DFT results

We ran HSE06 on BO4Sb (space group I-4, tetragonal) and found that its calculated widest gap near the Fermi level is 4.619 eV and its calculated gap between filled and empty levels is 4.619 eV. We ran GGA-PBE on a substitutional Nb impurity at the Zr site in polar orthorhombic zirconium oxide (x_Nb = 25%) and found that its calculated widest gap near the Fermi level is 2.985 eV and its calculated gap between filled and empty levels is 0.000 eV. In the lab, undoped ZrO2 (phase not stated) shows a band gap of 5.8 eV. When Sb2SeTe2 (space group R3m, rhombohedral) is calculated with PBE0, the calculated widest gap near the Fermi level is 1.147 eV and the calculated gap between filled and empty levels is 1.147 eV. Experimentally, Sb2SeTe2 (alloy, R-3m) has a band gap of 0.24 eV (300 K, infrared transmission). We ran HSEsol on In2N3Sc (space group Cmc2_1, orthorhombic) and found that its calculated widest gap near the Fermi level is 1.853 eV and its calculated gap between filled and empty levels is 1.853 eV.